We ran PBE on Ti2OsCu3Al2 [Pn-3m] and found that its total magnetic moment per atom is 0.00 μB/atom. When La2NiPtO6 [P21/c] is calculated with a test of r²SCAN+U's magnetic order (no splitting calculated), the mean AM spin splitting at the HSE06 level is 0.000 eV. We ran PBEsol, harmonic on AgTiF5 [Imm2] and found that its lowest Γ-point optical phonon frequency (PBEsol, negative if imaginary) is -91 1/cm, its highest zone-centre vibrational frequency in PBEsol neglecting LO–TO splitting is 704 1/cm, its lowest cell-doubling zone-boundary phonon frequency from PBEsol (imaginary frequencies given as negative) is -81 1/cm, its largest imaginary phonon frequency from PBEsol (shown as negative, 0 if none) is -91 1/cm and its maximum phonon frequency (PBEsol) is 734 1/cm. When CsTlSnSe3 [P-1] is calculated with r²SCAN+rVV10, the enthalpy of formation is -0.75 eV atom⁻¹. We ran r²SCANh on BaZr(BO3)2 [R-3m] and found that its calculated direct band gap is 5.54 eV and its crystallographic density Dx is 4.40 g/cm^3. We ran PBE on LiNiFeF6 [Cm] and found that its maximum local moment m_max is 3.86 μB, its saturation magnetisation μ_0M_s is 0.34 T and its lowest energy among non-FM spin configurations, referenced to FM is -53 meV per magnetic atom. We ran r²SCAN on Sm3AgSiS7 [P6_3] and found that its crystallographic density Dx is 5.23 g/cm^3 and its formation energy with respect to competing phases is -20 meV per atom. When Cs2NiCoO4 [Cmc21] is calculated with r²SCAN+U, the maximum local moment m_max is 2.71 μB, the saturation magnetisation μ_0M_s is 0.00 T and the lowest energy among non-FM spin configurations, referenced to FM is -176 meV per magnetic atom. We ran HSE06 on perovskite lanthanum tungsten nitride and found that its calculated VBM–CBM gap is 1.99 eV. As measured, LaWN3 (R3c) has a band gap of 1.2 eV (powder). When ScCoSi [P6_3/mmc] is calculated with r²SCAN, the K0 is 123 GPa. We ran r²SCAN+rVV10 on LiAg2TaTe4 [P-42m] and found that its crystallographic density Dx is 6.36 g/cm^3, its formation energy with respect to competing phases is 19 meV per atom and its energy of cohesion is 3.69 eV atom⁻¹. When ordered Na0.5Li0.5Cl [Fd-3m] is calculated with PBE, the enthalpy of formation is -1.83 eV atom⁻¹. We ran r²SCANh on Th3PaO8 [Cmmm] and found that its average volume per atom is 14.4 Å^3/atom. We ran DD-r²SCANH with spin-orbit coupling on KPt2S3 [R-3m] and found that its Eg^dir − Eg (DD-r2SCANH) is 0.00 eV. When PbLuAuSe3 [Cmcm] is calculated with HSE06, the calculated direct band gap is 1.64 eV. When CaPt3B [P4mm] is calculated with r²SCAN, the K0 is 171 GPa.